When HfMoSi [Pnma] is calculated with PET-OMAD-S (machine-learned potential), the volume per atom is 16 A^3/atom.
We ran PBE on Sb-site Te in half-Heusler CoSbZr (substitution level 1/8) (remark: doubtful) and found that its theoretical largest gap near EF is 1.025 eV.
We ran PBE on a neutral Sb-site vacancy in Na4PtRuSb4 [P-1] (supercell size: 30 atoms) and found that its maximum host-atom displacement is 0.599 Å.
We ran MACE-MPA-0 (machine-learned potential) on a neutral Ru-on-Cu antisite in RuCuAl4 [I422] (24-atom cell, from the pure elements) and found that its energy of formation is 0.2 eV.
When the (11-20) face of Al3GaN4 [P3m1] (t_film = 7.9 Å) is calculated with rSCAN, the E_vac − E_VBM is 5.9 eV.
We ran PBEsol on Ga-site Zn (site 3 of 5) in AlGa5P6 [P3m1] (substitution level 1/15) and found that its lattice parameter along the a axis is 3.827 Å, its c-axis length is 19.00 Å, its average distance from the impurity site to the 4 nearest atoms is 2.343 Å and its change in average atomic volume is -0.247 %.
When a film, in (0001) orientation, of titanium (Ti) (≈12 Å thick, Ti → Nb substitution at the outermost Ti sites) is calculated with PBE, the density of states within about 0.2 eV of the Fermi energy is 1.009 states/eV per atom.
When Al4CoNiRu2 [Cmmm] is calculated with PET-OMat-S (machine-learned potential), the formation energy is -0.7 eV per atom.
When In-site Cd (site 2 of 4) in In4SSe3 [P3m1] (substitution level 1/16) is calculated with PBE+D3(BJ), the substitutional energy is 0.8 eV.
We ran HSE06 on the (10-10) face of Ag3AsCa3P2 [P-62m] (t_film = 18.1 Å) (remark: doubtful: the step to a band edge, which was taken from another method's bands, may not hold here) and found that its E_vac − EF is 2.6 eV.
When the (100) face of As2Ga3P [Imm2] (t_film = 5.9 Å) is calculated with PBEsol, the mean NN distance is 2.379 Å, the distance between the top and bottom atomic planes of the slab is 4.467 Å and the shortest interatomic contact is 2.325 Å.
When the (11-20) face of AsNi2Sb [P-6m2] (t_film = 11.3 Å) is calculated with r2SCAN (remark: doubtful: it includes the strain energy of another functional's geometry), the specific surface energy is 1.0 J/m2.
When AlInSb2 [R3m] is calculated with PET-OMAD-S (machine-learned potential), the formation energy is -0.1 eV per atom.
We ran HSEsol on a (0001) film of Te (about 14 Å thick, with Se for the outermost Te) (remark: doubtful: this k-mesh is coarse for a metal) and found that its E_vac − EF is 5.2 eV.
We ran r2SCAN on the (010) face of AlBP2 [Cm] (t_film = 5.0 Å) and found that its total DOS at the Fermi energy is 0.239 states/eV per atom.
We ran r2SCAN on KS2Y [R-3m] and found that its theoretical Eg (direct) is 3.478 eV.
We ran PBE on the (0001) face of akimotoite (magnesium metasilicate) (t_film = 4.6 Å) and found that its specific surface energy is 1.0 J/m2.
When the (11-20) surface of RuIrSi4 [R-3m] (8.0 Å film) is calculated with PBE, the density of states within about 0.2 eV of the Fermi energy is 0.604 states/eV per atom.
When BaCuO3Sr [C2/m] is calculated with MACE-MPA-0 (machine-learned potential), the bulk elastic modulus is 88 GPa.
When Ge-site In (site 2 of 3) in Ge3N8Si2Sn [Pm] (substitution level 1/6) is calculated with PBE (remark: doubtful), the total spin magnetic moment of the cell is 0.390 Bohr magnetons and the maximum site-projected spin moment is 0.095 Bohr magnetons.
When the (010) face of CoFe [Cmmm] (t_film = 16.0 Å) is calculated with PBEsol, the mean NN distance is 2.405 Å, the distance between the top and bottom atomic planes of the slab is 14.11 Å and the shortest interatomic contact is 2.357 Å.
We ran PBE0@PBE on the (100) face of CdO3Sn2 [C2/m] (t_film = 13.7 Å) and found that its theoretical energy band gap is 2.7 eV.
When an atomically thin sheet of Bi2STe2 is calculated with PBEsol, the electron affinity (EA) is 4.5 eV.
We ran PBE on Hf2KLaO6 [Imm2] and found that its lattice parameter along the a axis is 5.866 Å, its b is 8.182 Å, its c-axis length is 5.830 Å, its crystal density is 7.488 g/cm3, its mean NN distance is 2.172 Å and its shortest interatomic contact is 2.063 Å.
When the neutral Zr self-interstitial in B3 zirconium carbide (supercell size: 32 atoms) is calculated with r2SCAN, the maximum host-atom displacement is 0.415 Å.
We ran LDA on the (110) surface of MgZnO2 [P4/mmm] (8.5 Å film) (remark: doubtful: it includes the strain energy of another functional's geometry) and found that its specific surface energy is 1.1 J/m2.
When the (010) face of BaS2Sn [P21/c] (t_film = 12.1 Å) is calculated with HSE06@PBE, the E_vac − E_VBM is 4.3 eV.
We ran rigid-ion Morse (force field) on BST50 (BaSrTi2O6) [Pmm2] (remark: doubtful) and found that its volume per atom is 12 A^3/atom.
When Mg-site Li in H3Mg3N [Pm-3m] (substitution level 1/12) is calculated with PBEsol, the theoretical largest gap near EF is 3.113 eV and the theoretical energy gap between occupied and unoccupied states is 0.000 eV.
We ran HSE06 on the (11-20) face of Al2PSb [R3m] (t_film = 4.1 Å) and found that its E_vac − E_VBM is 6.0 eV.
We ran PBEsol on dicopper tin trisulfide (Cu2SnS3) [Cc] and found that its volume per atom is 20 A^3/atom. In the lab, it shows a volume of 20.11 Å³/atom (diffraction).
When barium iron tantalate (Ba2FeTaO6) [P4/mmm] is calculated with LDA, the lattice parameter along the a axis is 3.959 Å and the c-axis length is 8.021 Å.